Computed values

N4 W1 Zn3 [I-42m] by MACE-MPA-0 (machine-learned potential) → incompressibility 136 GPa
InCl [Fm-3m] by PET-MAD-S 1.6 (machine-learned potential) → volume 32 Å3/atom [experiment: InCl (P213): volume 29.56 Å³/atom (diffraction)]
Pb3 Te4 Zn1 [P-43m] by r²SCAN → 50th-percentile optical transition energy 3.567 eV
NbVSe4 [Pm] by PBEsol+SOC → DOS within ~0.2 eV of EF 0.551 states/eV per atom, maximum site-projected spin moment 1.042 μB, largest absolute orbital contribution to an atom's magnetic moment 0.012 μB